DFT results

We ran DFT (PBEsol) on trigonal CSi7 in P3m1, trigonal and found that its atomic volume is 17 Å3/atom. When pyrite-type OsS2 is calculated with DFT (PBE), the calculated density is 9.307 g/cm^3, the average nearest-neighbor distance ⟨dNN⟩ is 2.308 Å, the cell length a is 5.662 Å and the mean distance d_avg of the 6 nearest atoms from the Os site is 2.364 Å. In the lab, it shows a density of 9.47 g/cm³ (cubic) and a = 5.62 Å (erlichmanite, approximate value). We ran DFT (PBE) on cubic Lu3AlN in Pm-3m, cubic and found that its calculated energy gap is 0.0 eV. We ran CHGNet 0.3.0 (machine-learned potential) on NaNO2 in Imm2 (+0.8% uniaxial strain along [010]) (remark: doubtful: it relaxed to a cell whose proportions differ from the given one's by over 8%; without LO-TO splitting) and found that its highest Γ-point phonon frequency is 1277 cm^-1. Experimentally, unstrained NaNO2 (Imm2) has a highest zone-centre phonon of 1327 cm⁻¹ (powder, Raman).